Formula  Symmetry  Case  Method  Formation energy from the elements [eV atom⁻¹]  measured
Mg7Be8PbSn16P32  P-4  -  r²SCANh  -0.29  -
Ag2Hg2SiSeS4  P21  -  r2SCAN  -0.38  -
orthorhombic Sc$_3$RuC$_4$  Immm, no. 71  -  r2SCAN  -0.59  -
triclinic GdHf$_3$Ti$_8$O$_{23}$Cl  P1, no. 1  -  r2SCAN  -3.41  -
cubic Mo$_{26}$Sn  Im$\bar{3}$m, no. 229  -  r2SCAN  0.02  -
monoclinic K$_3$Cu$_3$W$_2$S$_7$  P2$_1$, no. 4  -  r2SCAN  -0.86  -
hexagonal Ca$_2$AgCd$_3$As$_4$  P$\bar{6}$m2, no. 187  -  r2SCAN  -0.60  -
orthorhombic TiSi$_2$  Cmmm, no. 65  -  r2SCAN  -0.41  TiSi2 (Fddd): formation enthalpy = -160 kJ/mol (mass spectrometry)
LiTi2CO2  Cmc21  no spin  r2SCAN  -2.25  -
Au1 In2 Pd1 Rh1  Cmmm, #65  -  r2SCAN  -0.39  -
LiNbO3-type PbZnO$_3$  -  -  HSE06  -1.03  -
Re5Al8  I4/m  -  r2SCAN  -0.20  -
hexagonal AlSe  P6$_3$/mmc, no. 194  -  HSE06  -0.85  -
tetragonal NaInTe$_2$  I4/mcm, no. 140  -  HSE06  -0.71  -
orthorhombic CuBO$_2$  Fddd, no. 70  -  r2SCAN  -1.52  -
orthorhombic LiZnSnSbO$_6$  Pnn2, no. 34  -  r²SCAN+rVV10  -1.86  -
tetragonal Na$_2$Ta$_7$Nb$_2$C$_9$  I4/mmm, no. 139  -  r2SCAN  -0.55  -
orthorhombic SrSnGe  Pnma, no. 62  -  r²SCAN+rVV10  -0.52  -
orthorhombic Pd$_{38}$Zn$_6$As  Amm2, no. 38  -  r2SCAN  -0.20  -
GaTeI  Pnma  -  r²SCAN+rVV10  -0.49  -
rhombohedral TlScTe$_2$  R$\bar{3}$m, no. 166  -  r²SCAN+rVV10  -1.08  -
cubic TiRe$_{24}$Ga$_4$  I$\bar{4}$3m, no. 217  -  r2SCAN  -0.04  -
hexagonal Zr$_2$Sn  P6$_3$/mmc, no. 194  -  r2SCAN  -0.53  -
tetragonal KGaGe$_4$Se$_{10}$  I$\bar{4}$, no. 82  -  r²SCAN+rVV10  -0.46  -